| Formula | Symmetry | System | Functional | Remark | Result | lab value |
|---|---|---|---|---|---|---|
| Ta2NiSi2 | P4/mbm, No. 127 | - | r2SCAN meta-GGA | - | bulk modulus B 218 GPa | - |
| Ni3Cu7 | C2/m, No. 12 | - | PET-OMat-S (machine-learned potential) | - | ΔEf 0.0 eV per atom | - |
| TiRu2MoN4 | P3m1, No. 156 | - | MACE-MPA-0 (machine-learned potential) | - | volume 10 Å3/atom | - |
| In4GaAsSb4 | Imm2, No. 44 | (001) biaxial strain, ε = -1.6% | PET-OMat-S (machine-learned potential) | - | total energy per atom referenced to zero strain 3.115 meV atom⁻¹; mean in-plane normal stress in the tension-positive convention -0.931 GPa | - |
| C3H3N7O3 | P-1, No. 2 | (100) biaxial strain, ε = +0.8% | HSE06+D3 | - | lattice parameter a 5.086 Å; lattice parameter b 7.818 Å; unit cell dimension c 9.483 Å; density 1.727 g/cc; mean nearest-neighbour distance 1.192 Å; distance from hydrogen to the closest atom in its first coordination shell 1.027 Å | - |
| TaPd6Zn | P4/mmm | at 3 GPa | HSE06 hybrid DFT | - | average DOS within approximately ±0.2 eV of the Fermi level 0.213 states/eV per atom | - |
| TaMo2W3Al2 | C2, No. 5 | (001) biaxial strain, ε = -1.5% | r2SCAN meta-GGA | - | volume 15 Å3/atom | - |
| ZrSi3C2Ge2 | Cm, No. 8 | pressurized to 1.5 GPa | MACE-MPA-0 (machine-learned potential) | - | volume 15 Å3/atom | - |
| Hf5Zn | P4/mmm, No. 123 | - | DFT (PBEsol) | - | second-order elastic constant C33 136.9 GPa; second-order elastic constant C44 80.23 GPa; Poisson's ratio (Voigt–Reuss–Hill average) 0.309; longitudinal sound velocity vl (polycrystalline) 3.687 km/s; polycrystalline transverse sound velocity 1.940 km/s; θD^el 237.1 K | - |
| MgZn2Hg2Te5 | Cm, No. 8 | - | PET-OMat-S (machine-learned potential) | - | volume 33 Å3/atom | - |
| TaCo5Zn4 | P4/mmm | on the lattice of TaPd5Zn4 | vdW-DF-cx | - | total magnetic moment per atom 0.4 μB/atom | - |
| Sn2ZnCdTe4 | P3m1, No. 156 | (0001) biaxial strain, ε = +1% | sX-LDA | - | calculated lowest direct band-gap energy E_dir 0.554 eV | - |
| KNaNb2Se6 | Cmm2, No. 35 | - | MACE-MPA-0 (machine-learned potential) | - | frequency of the lowest Γ-point optical mode (negative values denote imaginary frequencies) 31.75 cm⁻¹ | - |
| Ga5P2AsSb2 | I-4m2, No. 119 | - | PET-OMAD-S+D3(BJ) (machine-learned potential) | - | ΔEf -0.2 eV per atom | - |
| LaZnGa3 | I-4m2, No. 119 | applied [100]–[001] shear of +1.8% | PET-MAD-S 1.6 (machine-learned potential) | - | total energy per atom referenced to zero strain 0.919 meV atom⁻¹; shearing stress 0.779 GPa | - |
| K3AlF6 | Fm-3m | -2% biaxial strain in the (001) plane | r2SCAN meta-GGA | - | total energy per atom referenced to zero strain 6.165 meV atom⁻¹; mean in-plane normal stress in the tension-positive convention -2.797 GPa | - |
| Nb2Cu3Ir | P63/mmc, No. 194 | - | r2SCAN meta-GGA | - | average DOS within approximately ±0.4 eV of the Fermi level 0.848 states/eV per atom | - |
| C8H4Cl2N2 | C2/c, No. 15 | pressurized to 1 GPa | r²SCAN+D3(BJ) | - | volume 11 Å3/atom | C8H4Cl2N2 (C2/c) at ambient pressure: volume = 12.25 Å³/atom (120 K, diffraction) |
| wurtzite InP | P63mc | +1.5% shear strain between [0001] and [1-100] | Vashishta (force field) | - | total energy per atom referenced to zero strain 0.540 meV atom⁻¹; shearing stress 0.427 GPa | - |
| Na2SrSe2 | P-3m1, No. 164 | (11-20) biaxial strain, ε = +2% | r²SCAN0 | - | calculated band-gap energy 4.2 eV | - |
| AuIn2 | Fm-3m | +1.5% uniaxial strain along [111] | DFT-LDA | - | calculated band-gap energy 0.0 eV | unstrained AuIn2 (Fm-3m): band gap = 0 eV (a metal, no gap) |
| ScNi4Zn | F-43m, No. 216 | (001) biaxial strain, ε = +1.5% | HSE06 hybrid DFT | - | average DOS within approximately ±0.2 eV of the Fermi level 0.400 states/eV per atom; total energy per atom referenced to zero strain 3.619 meV atom⁻¹; mean in-plane normal stress in the tension-positive convention 3.027 GPa | - |
| gamma′-Co4N | - | (001) biaxial strain, ε = +0.75% | GAM | - | volume 11 Å3/atom | - |
| PbCoS2 | P4/nmm, No. 129 | ferromagnetic (100) sheets with alternating magnetization | r2SCAN meta-GGA | doubtful | maximum local spin moment 1.177 μB | - |